[r²SCAN] CuIn4P4Se in #160: density of states within about 0.2 eV of the Fermi energy = 0.325 states/eV per atom
[SevenNet-l3i5 (machine-learned potential)] TaAlF6 (tantalum aluminum fluoride) in #225: ΔEf = -2.78 eV atom⁻¹
[PBEsol+DMFT] intermetallic TiWPtAl3 in #38, [010] axis strained by -3%, remaining dimensions unchanged: largest long-lived d-shell local moment in the paramagnetic state = 0.079 Bohr magnetons, largest instantaneous d-shell magnetic moment = 1.601 Bohr magnetons, m*/m_band = 1.075
[r²SCAN+D3(BJ)] VSe2 (vanadium selenide) in #186, lattice fixed to that of VS2: frequency of the lowest Γ-point optical mode (negative values denote imaginary frequencies) = 43.71 cm⁻¹
[r²SCAN] TaMoC2 (tantalum molybdenum carbide) in #174, lattice fixed to that of TaNbC2: electrical resistivity at 300 K = 105.3 uOhm cm
[r²SCAN] InGa4N5 (indium gallium nitride) in #119: cell volume per atom = 12.1 Å³ per atom
[r²SCAN+SOC] beta-Ti3Au in #223: cell volume per atom = 16.4 Å³ per atom; vs experimental value: volume = 16.54 Å³/atom (diffraction)
[GGA-PBEsol] Dy2Ni2Te (dysprosium nickel telluride) in #187: net magnetic moment μ = 1.92 μ_B/atom
[MACE-MPA-0 (machine-learned potential)] Pb2Sn2HgS5 (lead tin mercury sulfide) in #8, +0.75% biaxial strain parallel to (010): frequency of the lowest Γ-point optical mode (negative values denote imaginary frequencies) = 24.73 cm⁻¹
[HSE] Na2YAgI6 (sodium yttrium silver iodide) in #146: cell volume per atom = 40.3 Å³ per atom
[HSE] NiS (nickel sulfide) in #225 (remark: doubtful: a missing or small moment may come from starting with too little spin, or none): density of states within about 0.4 eV of the Fermi energy = 0.498 states/eV per atom, maximum zone-centre phonon frequency ω_max of the modelled cell = 300.4 cm⁻¹
[r²SCAN-L] MoSn2S6 (molybdenum tin sulfide) in #148 (remark: doubtful: it includes the strain energy of another functional's geometry): ΔEf = -0.50 eV atom⁻¹
[rev-vdW-DF2] intermetallic HfPdIn2 in #123: density of states within about 0.2 eV of the Fermi energy = 0.376 states/eV per atom, mean carrier speed at the Fermi energy = 6.232 10⁵ m/s, Hill shear modulus = 42.96 GPa, polycrystalline Young's modulus (Hill) = 114.1 GPa, c11 = 156.1 GPa, c12 = 78.73 GPa
[GGA-PBEsol] Sr2ScAgO4 (strontium scandium silver oxide) in #123: cell volume per atom = 16.5 Å³ per atom
[GGA-PBEsol] CuRh4Ti5 in P4/mmm (remark: doubtful): density of states within about 0.2 eV of the Fermi energy = 1.135 states/eV per atom
[r²SCAN+rVV10] Cd2STe in #31: frequency of the lowest Γ-point optical mode (negative values denote imaginary frequencies) = 31.18 cm⁻¹